Calculated properties

| crystal | space group | method | density of states N(E) averaged over approximately EF ± 0.2 eV [states/eV per atom] | spin polarization near the Fermi level [%] | Voigt–Reuss–Hill shear modulus [GPa] | Young's modulus E in the Hill approximation [GPa] | second-order elastic constant C11 [GPa] | second-order elastic constant C12 [GPa] | experiment |
|---|---|---|---|---|---|---|---|---|---|
| B20 MnSi | P213 | DFT-PBEsol | 0.681 | -36.33 | 152.1 | 370.9 | 415.7 | 122.4 | C11 = 316.5 GPa (cubic B20, single crystal, 300 K, resonant ultrasound spectroscopy), C12 = 86.96 GPa (cubic B20, single crystal, 300 K, resonant ultrasound spectroscopy) |